Simulation summary

BaCu2O2 (space group I4_1/amd, tetragonal) (+3% biaxial strain in the (110) plane) was studied in DFT (PBEsol), where its mean atomic volume equals 16.4 Å3/atom. As measured, unstrained BaCu2O2 (I41/amd) has a volume of 16.48 Å³/atom (diffraction).
Fe7Pt (space group Cmmm, orthorhombic) (+2% biaxial strain in the (010) plane) was studied in DFT (PBEsol), where its mean atomic volume equals 12.0 Å3/atom.